Simulation summary

Al4 Co2 Ir1 (space group No. 65) by MACE-MPA-0 (machine-learned potential) => mean atomic volume 13.8 Å³/atom
TiMnGaC (space group P63mc) by r2SCAN (remark: doubtful) => mean atomic volume 12.4 Å³/atom
Ba4 Bi2 S1 (space group No. 139) by LDA => mean atomic volume 41.8 Å³/atom
MgZnO2 (space group Pmmn) by mBEEF => mean atomic volume 9.6 Å³/atom
palladium (space group No. 225) by r2SCAN => mean atomic volume 14.9 Å³/atom [experiment: volume 14.75 Å³/atom (diffraction)]
Nb8 Ni3 Pt1 (space group No. 107) by r2SCAN => mean atomic volume 16.0 Å³/atom
Sc2Rh4ZnAgB (space group I4mm) by r2SCAN => mean atomic volume 14.5 Å³/atom
Be4 Li3 Na1 Sb4 (space group No. 107) by PBEsol => mean atomic volume 18.6 Å³/atom
MgHfSb (space group Fmmm) by r2SCAN => mean atomic volume 23.0 Å³/atom
CoPSe (space group P213) by PBEsol => mean atomic volume 14.0 Å³/atom
Al3 Cu2 Fe4 Ga3 (space group No. 139) by PBEsol => mean atomic volume 12.1 Å³/atom
C15 LaCo2 (space group Fd-3m) by HSE06 => mean atomic volume 18.2 Å³/atom
YAgS2 (space group P-421m) by rSCAN => mean atomic volume 21.8 Å³/atom
Ag2 S6 Ti1 V2 (space group No. 12) by r2SCAN => mean atomic volume 19.6 Å³/atom
GeSb2Te4 (space group R-3m) by PET-OMat-S (machine-learned potential) => mean atomic volume 30.0 Å³/atom
beryllium selenide (space group No. 164) by rev-vdW-DF2 => mean atomic volume 18.4 Å³/atom
Ca2 N2 Zn1 (space group No. 139) by LDA => mean atomic volume 15.2 Å³/atom [experiment: volume 16.26 Å³/atom (diffraction)]
Ge1 Pb4 Se5 (space group No. 79) by r2SCAN => mean atomic volume 28.4 Å³/atom
Mo2 Ta3 W1 (space group No. 123) by r2SCAN+SOC => mean atomic volume 16.7 Å³/atom
Br1 H2 La1 (space group No. 12) by HSE06+D3 => mean atomic volume 18.7 Å³/atom
Pt2NiIn4 (space group R-3m) by r2SCAN => mean atomic volume 20.4 Å³/atom
H2 Pd1 Zr2 (space group No. 139) by r2SCAN+D3(BJ)-ATM => mean atomic volume 12.8 Å³/atom
Ge2 In1 Mg3 Pd2 Ru1 (space group No. 38) by PET-OMat-S (machine-learned potential) => mean atomic volume 17.3 Å³/atom
Hf1 Mo1 Si4 (space group No. 123) by PBEsol => mean atomic volume 14.5 Å³/atom